Computed values

## Sc2Co (I4/mcm)
PBEsol results
volume: 17.9 Å³ per atom
measured: volume 19.04 Å³/atom (diffraction)

## In3AlP4 (I-42m)
HSE06 results
volume: 24.2 Å³ per atom

## TaFeP (Pnma)
r²SCAN results
volume: 12.4 Å³ per atom

## ZrBe2 (P6/mmm)
r²SCAN results
volume: 13.7 Å³ per atom